perovskite CaTcO3 by r²SCAN+rVV10 => maximum atomic magnetic moment μ_max 1.52 μB, magnetic polarization J 0.00 T, energy by which FM order is favored over the best competing order -248.1 meV per magnetic atom
YCo5 (Cmmm) by DFT-r2SCAN => maximum atomic magnetic moment μ_max 1.89 μB, magnetic polarization J 1.12 T, magnitude of the spin polarisation of the Fermi-level density of states 65 %, energy by which FM order is favored over the best competing order 85 meV per magnetic atom [expt.: YCo5 (P6/mmm): saturation magnetisation = 1.11 T (298 K); YCo5 (P6/mmm): ordered moment = 1.48 μB (for Co, 290 K, neutron powder diffraction)]